Calculated properties

Formula, Symmetry, Case, Method, Volume [Å³ per atom], experiment
hexagonal SiGe, P-6m2, -, r²SCAN, 21, -
MnFe3, P63/mmc, -, MEAM (force field), 12, -
tetragonal HfTaGe, I4/mmm, -, MACE-MPA-0 (machine-learned potential), 18, -
Ti2Sn, P63/mmc, -, PET-MAD-S 1.6 (machine-learned potential), 18, volume = 17.81 Å³/atom (diffraction)
rhombohedral SrPdH6, R-3m, -, r²SCAN, 10, -
Mg5Zr3, I4/mmm, -, GGA-PBEsol, 22, -
hexagonal SrAuP, P63/mmc, -, PET-OMat-S (machine-learned potential), 24, -
α-quartz germanium dioxide, P3121, -, r²SCAN, 14, "volume = 13.54 Å³/atom (298 K, diffraction)"
trigonal Hg8SSe7, P3m1, -, GGA-PBEsol, 29, -
tetragonal AgCuBi, I4/mmm, -, DFT-LDA, 19, -
hexagonal YRu3Si2, P6/mmm, +2% biaxial strain parallel to (10-10), r²SCAN, 16, -
hexagonal TaNbPd6, P-6m2, +2% biaxial strain parallel to (11-20), PET-MAD-S 1.6 (machine-learned potential), 16, -
monoclinic silane (SiH4), C2/c, -, rev-vdW-DF2, 13, -
tetragonal V4CrMn, P4/mmm, +1.2% biaxial strain parallel to (100), DFT-LDA, 12, -
anti-CdI2-type dititanium oxide, P-3m1, "ε_[1-100] = -1%, uniaxial", MS0, 12, -
Ru2NiCuAl2, P4mm, at 10 GPa, GGA-PBEsol, 12, -